Computed values

Compound	Space group	Case	Theory	Result	measured
La3Ni4Si4	Immm	-	PBEsol	ΔE_f -0.77 eV/atom	-
Ag4Cu4Al8Te15S (121) surface	P1	-	r²SCAN	specific surface energy 0.39 J/m²	-
ScCo3Si2 (20-21) surface	P6/mmm	nonmagnetic calculation	r²SCAN	specific surface energy 2.30 J/m²	-
Zn2SeS	P-4m2	(110) surface	r²SCAN	specific surface energy 0.66 J/m²	-
MnP-type PtSi	-	-	r²SCAN	ΔE_f -0.69 eV/atom	formation enthalpy -120 kJ/mol, or -0.62 eV/atom (298.15 K)
ScTi7Al24	P4/mmm	-	r²SCAN	net magnetization 0.00 μB per atom	-
TbAl4	Imma	(013) surface	r²SCAN	specific surface energy 1.19 J/m²	-
Rh2InAl	P4/mmm	-	r²SCAN	minimum site-exchange energy of two unlike atoms 0.77 eV	-
Zn3ScGaO6	R3m	-	PBE0	bandgap calculated with the PBE0 hybrid functional 4.11 eV	-
monoclinic Gd2MoO6	-	-	r²SCAN+U	OH adsorption free energy 2.76 eV; OER overpotential 1.53 V; ΔG_O* − ΔG_OH* 2.11 eV; absolute deviation of the OH* → O* reaction free energy from 1.6 eV 0.51 eV	-
Mn16O31Se	Cm	-	HSE06	ρ 5.35 g cm⁻³; ΔE vs. competing phases 150 meV atom⁻¹	-
Hf2Rh3Cd	P4/mmm	-	r²SCAN	average volume per atom 16.9 Å³/atom	-